formula & symmetry & method & bulk modulus B$_{0}$ [GPa] & expt. \\
\hline
Ni$_{7}$Fe$_{2}$Ho$_{3}$ & R-3m & r²SCAN & 138 & - \\
ordered Mg$_{0.0625}$Cd$_{0.6875}$Zn$_{0.25}$Se & I-42m & r2SCAN+rVV10 & 57 & - \\
Ni$_{3}$Ba$_{2}$N$_{2}$ & Aea2 & r²SCAN & 80 & - \\
Bi24IrTe23Se24 & Cm & r2SCAN+rVV10 & 30 & - \\
In$_{2}$AgSbTe$_{2}$ & I-4m2 & r2SCAN+rVV10 & 45 & - \\
Bi2O2(TeO3) & Aem2 & r²SCAN & 46 & - \\
Mo$_{2}$V$_{2}$O$_{11}$ & R-3m & r²SCAN & 58 & - \\
CoSb$_{2}$O$_{6}$ & P-31m & r2SCAN+U & 144 & - \\
In$_{2}$Zn$_{5}$Te$_{8}$ & I-4m2 & r2SCAN+rVV10 & 41 & - \\
AuSm3O6 & P-1, no. 2 & r²SCAN & 142 & - \\
PbNiY & P6$_{3}$mc & r²SCAN & 84 & - \\
Er3Rh7P4 & C2/m & r²SCAN & 182 & - \\
Cr$_{5}$N$_{6}$ & P6$_{3}$/mcm & r²SCAN & 254 & - \\
CaY3 & P-6m2 & r2SCAN+rVV10 & 34 & - \\
SrAl2O4 & P21/c & r²SCAN & 92 & - \\
Zn$_{2}$SiSe$_{4}$ & I-4 & r²SCAN & 46 & - \\
D019 Ni$_{3}$Zr & P6$_{3}$/mmc & r²SCAN & 188 & - \\
GaMn$_{6}$HfGe$_{5}$ & P6mm & r²SCAN & 144 & - \\
Tl$_{2}$Sr & P6$_{3}$/mmc & r²SCAN & 34 & - \\
GaHf$_{2}$N & P6$_{3}$/mmc & r²SCAN & 172 & - \\
SrZrO3 & Pnma & GGA-PBEsol & 158 & bulk modulus = 157 GPa (powder, quoted from McKnight et al. and Knight and Bull) \\
PtCuPSe$_{2}$ & Cmc2$_{1}$ & r²SCAN & 114 & - \\
CoNdGe$_{3}$ & I4mm & r²SCAN & 106 & - \\
ZnYCsTe$_{3}$ & Cmcm & r²SCAN & 20 & - \\
OsNa$_{2}$O$_{5}$ & Cc & r²SCAN & 32 & - \\
NiIrCl6 & C2 & r2SCAN+rVV10 & 27 & - \\
Al$_{3}$Fe$_{2}$Si & Fd-3m & r²SCAN & 136 & - \\
Y$_{4}$NS$_{3}$ & I4/mmm & r²SCAN & 104 & - \\
Ga$_{16}$Fe$_{3}$Sc$_{4}$ & P4/mmm & r²SCAN & 94 & - \\
Cs$_{6}$SBr$_{4}$ & R-3c & r2SCAN+rVV10 & 11 & - \\
Al$_{8}$FeBe$_{7}$Si$_{8}$N$_{24}$ & P1 & r²SCAN & 219 & - \\
TiCu$_{3}$S$_{4}$ & P-43m & r²SCAN & 39 & - \\